At the GFN1-xTB (tight binding) level, ordered Sn0.2Si0.8 (R-3m, No. 166) (+2.4% biaxial strain in the (10-10) plane) shows an energy relative to the unstrained cell of 11.73 meV/atom and a mean in-plane stress, positive in tension of 3.176 GPa. According to PBEsol, AlRe2Zn (P4/mmm, No. 123) has a density of states within about 0.2 eV of the Fermi level of 0.925 states/eV per atom and a mean Fermi velocity of 5.334 10⁵ m/s. At the MACE-MPA-0 (machine-learned potential) level, GePbC2 (R3m) (remark: doubtful: it relaxed to a cell whose proportions differ from the given one's by over 8%) shows a formation energy of 0.82 eV/atom. According to GW (G0W0@PBE), InGaN2 (P3m1) (on the lattice of InAlN2) has a calculated smallest direct gap of 1.048 eV. Measurements on In0.5Ga0.5N (alloy, wurtzite, P63mc) find a band gap of 1.75 eV (film, 295 K, optical absorption). At the PW91 level, Si4TaTi3 (Pmmm, No. 47) (+1% uniaxial strain along [001]) shows a density of states within about 0.2 eV of the Fermi level of 0.553 states/eV per atom. At the PET-OMat-S (machine-learned potential) level, MgNi3O4 (Pm-3n, No. 223) shows a volume of 9.8 Å³/atom. According to PBEsol+U, Al2O6SrTi (I-42m, No. 121) has a volume of 9.9 Å³/atom. According to PET-MAD-S 1.6 (machine-learned potential), CuGa2GeN4 (P-6m2, No. 187) (remark: without LO-TO splitting) has a highest zone-center phonon of 716 cm-1. According to TPSS, L12 Ni3Pt (at 6 GPa) has a magnetic moment of 0.61 μB/atom. Experimentally, Ni3Pt (Cu3Au type (L1_2), ordered, Pm-3m) at ambient pressure has a saturation moment per atom of 0.38 μB (annealed, ordered; extrapolated to 0 K). According to PBEsol, ordered ZnSn0.5Si0.5O3 (R3, No. 146) (+2.4% biaxial strain in the (0001) plane) has a volume of 10.5 Å³/atom. At the rev-vdW-DF2 level, MoS8Sn3 (R-3m, No. 166) (-3.6% biaxial strain in the (11-20) plane, other dimensions held) (remark: doubtful: differences from other cells or methods may come from unequal k-meshes, smearings or other settings) shows a magnetic moment of 0.10 μB/atom. At the PBE+D3(BJ) level, copper gallium oxide (CuGaO2) (P3m1, No. 156) shows a magnetic moment of 0.03 μB/atom. At the AM05 level, TaNb3P4 (Pm) shows a density of states within about 0.2 eV of the Fermi level of 0.704 states/eV per atom. At the PBE level, FeNNi (P4/mmm, No. 123) (+0.5% biaxial strain in the (001) plane) shows a density of states within about 0.2 eV of the Fermi level of 0.751 states/eV per atom, a mean Fermi velocity of 2.634 10⁵ m/s, a spin polarisation near the Fermi level of -11.55 %, a largest spin moment on one atom of 2.282 μB, an energy relative to the unstrained cell of 0.414 meV/atom and a mean in-plane stress, positive in tension of 2.112 GPa. According to PET-MAD-S 1.6 (machine-learned potential), AsBC2 (Pmm2, No. 25) has a volume of 9.1 Å³/atom. At the PBE level, alpha-iron (-1.2% uniaxial strain along [001]) shows a magnetic moment of 2.08 μB/atom. Experiment gives unstrained Fe (bcc, Im-3m) a saturation moment per atom of 2.2 μB.